Calculated properties

ScAlO3 (space group C2/m), ε_[010] = -1%, uniaxial
functional: RPBE
calculated band gap: 3.96 eV

BaSrTi2O6 (space group I4mm), ε_[100] = +3%, uniaxial
functional: GLLB-SC
effective mass of electrons: 0.80 m_e

TaWC2 (space group P4/mmm), biaxial ε_∥ = +1.5%, (001) plane
functional: PET-OMAD-S (machine-learned potential)
lowest zone-centre optic mode frequency (negative when imaginary): -58.68 cm⁻¹

Na4MgNi3F12 (space group Cmmm)
functional: PBE+U
highest spin magnetic moment among all atomic sites: 1.850 Bohr magnetons

ZnCr2O4 (space group Fd-3m), ferromagnetically ordered
functional: PBEsol+U
highest spin magnetic moment among all atomic sites: 2.723 Bohr magnetons

Cd4HgTe5 (space group Imm2), ε_[100] = +1.5%, uniaxial
functional: DFT (r2SCAN)
calculated E_g (direct): 0.724 eV
lab value: unstrained Cd4HgTe5 (alloy, F-43m): band gap = 1.05 eV (300 K, optical transmission)

Ge2SSe, sheet, under an in-plane biaxial strain of +2%
functional: DFT-PBE
calculated E_g (direct): 1.268 eV

TaSbO5 (space group I4mm)
functional: DFT (r2SCAN)
volume: 18.4 Å3/atom

HfZr2CN2 (space group C2/c)
functional: PET-OMAD-S (machine-learned potential)
bulk modulus B: 235 GPa

2H-WSe2, under biaxial strain of -2.25% in the (0001) plane, other dimensions fixed
functional: HSE06@PBE
calculated E_g (direct): 2.249 eV
lab value: WSe2 (P63/mmc): smallest direct gap = 1.69 eV (as the energy of the A exciton, extrapolated to 0 K, by reflectance contrast spectroscopy, on a flake 20 nm thick)

MgZnGe2O6 (space group R3)
functional: BLYP
formation energy per atom: -1.81 eV per atom

Hg3S2Te (space group I-4m2), on the lattice of Cd3S2Te
functional: Stillinger-Weber (force field)
bulk modulus B: 56 GPa

anti-K2NiF4-type Ca4Bi2O, ε_[001] = +3%, uniaxial
functional: PBE0@PBE
calculated E_g (direct): 2.606 eV

WMo3S8 (space group P-6m2), +1.5% uniaxial strain along [11-20]
functional: PBE+D3(BJ)
volume: 17.5 Å3/atom

BiVTe4 (space group P2/m)
functional: r2SCAN+rVV10
average DOS within approximately ±0.2 eV of the Fermi level: 0.552 states/eV per atom
spin polarisation near the Fermi level: 18.62 %
highest spin magnetic moment among all atomic sites: 1.614 Bohr magnetons

Ti5Al2C3 (space group R-3m)
functional: DFT-PBEsol
a: 3.047 Å
lattice constant c: 48.18 Å
ρ_calc: 4.236 g/cm³
average nearest-neighbour interatomic distance: 2.243 Å
lab value: a = 3.064, c = 48.23 Å (powder, X-ray diffraction)